AsPO4 (Cmcm) | HSE06 (remark: doubtful: the result may have an error that comes from the set-up or the analysis) | mean distance d_avg of the 8 nearest atoms from the As site: 2.424 angstrom
LiHgBr3 (C2/m), -1% biaxial strain in the (001) plane | r2SCAN+D3(BJ) | longest Li bond length in the first coordination shell: 2.728 angstrom | lattice strain Δd/d_0 of the (001) planes: 0.727 %
BaCaAg2Zn2 (P-3m1) | LDA | formation energy from the elements: -0.26 eV atom⁻¹
Ru2CuPtO8 (Immm), (100)-plane biaxial strain: -1.5%, cell clamped out of plane | r2SCAN+SOC | density of states N(E) averaged over approximately E_F ± 0.4 eV: 0.574 states/eV per atom | strain-induced change in total energy: 7.415 meV atom⁻¹ | mean in-plane stress σ_∥ (positive = tensile): -7.821 GPa
Ge4SF6 (R3) | r2SCAN+rVV10 | electron band mass: 0.91 m₀
BaSrAsBr (R3m) | PET-OMAD-S (machine-learned potential) | formation energy from the elements: -1.61 eV atom⁻¹
33R-SiC | GFN1-xTB (tight binding) | computed min. direct gap: 3.038 eV; vs expt.: SiC (cubic, F-43m): smallest direct gap = 6.0 eV (300 K)
YNi3Au2 (P6/mmm), lattice fixed to that of YNi3Cu2 | r2SCAN (remark: without LO-TO splitting) | top zone-centre optical mode: 380 cm⁻¹
CaPbCl4 (P4/mmm) | rSCAN | electron band mass: 0.44 m₀
YInSSe (R3m) | PBEsol | computed min. direct gap: 1.716 eV
Bi2WO6 (Aea2), -0.75% strain applied along the [010] axis | GW (G0W0 from HSE06) | computed min. direct gap: 3.732 eV
YCuAl2 (Cmcm) | SevenNet-l3i5 (machine-learned potential) (remark: doubtful: it relaxed to a cell whose proportions differ from the given one's by over 8%) | G_Hill: 24.08 GPa | Young's modulus (Voigt–Reuss–Hill average): 66.16 GPa | Poisson's ratio (Voigt–Reuss–Hill average): 0.374 | v_L (polycrystal): 5.066 km/s | isotropic aggregate V_S: 2.275 km/s | θ_D from elastic constants: 289.3 K
MgZn3S3Se (Cm) | vdW-DF-C09 | computed bandgap energy: 2.14 eV
Cd2MgS2Te (I-4m2) | LDA | formation energy from the elements: -0.82 eV atom⁻¹
Hf3NbCN3 (Pmmm) | HSE06 | θ_D from elastic constants: 558.9 K
ordered ZnS0.75Te0.25 (I-42m) | PBEsol | mean electronic dielectric constant ε_∞: 6.933 | mean long-wavelength refractive index: 2.633 | n_e − n_o: 0.016
BaO2 (Cmcm) | PBEsol | mass density: 4.705 g cm⁻³ | average nearest-neighbor distance: 1.854 angstrom | lattice constant a: 5.990 angstrom | b-axis lattice constant: 7.728 angstrom | lattice constant c: 5.165 angstrom | mean distance d_avg of the 8 nearest atoms from the Ba site: 2.672 angstrom; vs expt.: BaO2 (tetragonal, I4/mmm): density = 5.43 g/cm³
BaPdTe (F-43m) | LDA | hole effective mass m_h* harmonically averaged over directions: 0.146 m₀
Pb4SSe2Te (P2/m) | r2SCAN (remark: doubtful) | electron band mass: 0.16 m₀
BaSrIn2O6 (Fm-3m) | r2SCAN | formation energy from the elements: -1.96 eV atom⁻¹
NbWAl (I4mm), on the lattice of VWAl | r2SCAN | electron-phonon resistivity at 300 K: 32.9 μΩ-cm
LiNCO (Cmcm) | evGW0@PBEsol | computed bandgap energy: 7.76 eV
MnRuP4 (P2/m) | SevenNet-l3i5 (machine-learned potential) | formation energy from the elements: -0.54 eV atom⁻¹
LaV2CoIr (Cmcm) | BEEF-vdW | density of states N(E) averaged over approximately E_F ± 0.2 eV: 0.847 states/eV per atom
AgSF6 (Fm-3m) | r2SCAN (remark: without LO-TO splitting) | top zone-centre optical mode: 550 cm⁻¹
Cu2HfSe3 (P21/m) | PBEsol | bulk elastic modulus: 43 GPa
Tl3In2Cl2Br3 (Cm), -2.4% biaxial strain in the (001) plane | HSE06 | lattice constant a: 15.20 angstrom | b-axis lattice constant: 4.583 angstrom | lattice constant c: 11.83 angstrom | mass density: 5.362 g cm⁻³ | average nearest-neighbor distance: 3.256 angstrom | shortest center-to-vertex distance in the In coordination polyhedron: 3.202 angstrom
Ba2Au3Ge (Pmm2) | PBEsol+D3(BJ) (remark: doubtful: it relaxed to a cell whose proportions differ from the given one's by over 8%) | mean atomic volume: 25.2 Å^3/atom
Y2Zr2PbSb (Imma) | HSE06 | mean atomic volume: 26.1 Å^3/atom
LaZnAs (P63/mmc) | PET-MAD-S 1.6 (machine-learned potential) | bulk elastic modulus: 69 GPa
ordered Si0.5Ge0.5 (C2/m) | PBEsol | computed bandgap energy: 0.44 eV; vs expt.: Si0.5Ge0.5 (alloy, amorphous): optical gap = 1.43 eV (film, hydrogenated a-Si,Ge:H, about 50 at.% Ge, magnetron sputtered, Tauc plot)
orthorhombic BaF2 | PBEsol (remark: without LO-TO splitting) | top zone-centre optical mode: 337 cm⁻¹; vs expt.: BaF2 (fluorite, Fm-3m): highest zone-centre phonon = 240.9 cm⁻¹ (single crystal, 300 K, Raman spectroscopy)